Hg2NBr in R3m, at 2 GPa
functional: PBE+D3(BJ)
volume: 23.1 Å³ per atom

trigonal PbSi3C2Ge2 in #156
functional: DFT (PBE)
volume: 16.8 Å³ per atom

rhombohedral RbYS2 in #166, (11-20) plane strained biaxially by +1%
functional: DFT (PBE)
volume: 28.1 Å³ per atom
measured: unstrained RbYS2 (R-3m): volume = 26.95 Å³/atom (302 K, diffraction)

1T-TaSe2
functional: DFT-LDA
volume: 20.7 Å³ per atom
measured: TaSe2 (P63/mmc): volume = 21.75 Å³/atom (diffraction)

orthorhombic SnPb2S3 in #71, (001) plane strained biaxially by +4.5%
functional: LAK
volume: 29.1 Å³ per atom

monoclinic B3N2Sb in #12
functional: rev-vdW-DF2
volume: 11.4 Å³ per atom

rhombohedral Al4P2AsSb in #160
functional: r2SCAN+D3(BJ)-ATM+SOC
volume: 22.9 Å³ per atom

HgZnO2 in Cmmm, +2.4% uniaxial strain along [100]
functional: DFT (PBE)
volume: 16.0 Å³ per atom